DFT results

Compound, Space group, Theory, Result, experiment
Mg(SCN)2, C2/m, r²SCAN+rVV10, volume 17.5 Å³ per atom, -
Ca2NBr, R-3m, r²SCAN+rVV10, theoretical energy band gap 2.74 eV, -
BaAuIn3, I4mm, r²SCAN+rVV10, "maximum plasma frequency over all directions 5.49 eV; ħω_p,max − ħω_p,min 0.85 eV", -
Sn2SiF8, C2, rev-vdW-DF2, E_compound − E_competing phases -10 meV/atom, -
VMoFe, I4mm, "r²SCAN, from the Fermi surface", average unscreened plasma frequency 3.21 eV, -
chalcopyrite CdGeAs2, -, r²SCAN+D4, magnetization M 0.00 μ_B/atom, -
RbNaZn3O4, Cm, r²SCAN, volume 13.7 Å³ per atom, -
GeS2, Pmc2_1, r²SCAN+rVV10, formation energy from the elements -0.36 eV atom⁻¹, "GeS2 (P21/c): formation enthalpy = -125 kJ/mol, or -0.431 eV per atom (at 298 K, by fluorine bomb calorimetry)"
KSbF6, R-3, r²SCAN+rVV10, formation energy from the elements -2.82 eV atom⁻¹, -
La2Lu3Pd2Ag2, I4mm, r²SCAN, density ρ 9.47 g/cm3; E_compound − E_competing phases 39 meV/atom; E_coh per atom 4.38 eV atom⁻¹; Fermi-level density of states 0.72 per eV per atom, -
β-BBO (BaB2O4), -, HSE, theoretical minimum direct band gap 6.60 eV; density ρ 3.77 g/cm3, "density = 3.85 g/cm³ (β, calculated from X-ray cell, X-ray diffraction)"
YNiSi, P6_3/mmc, r²SCAN, formation energy from the elements -0.82 eV atom⁻¹, -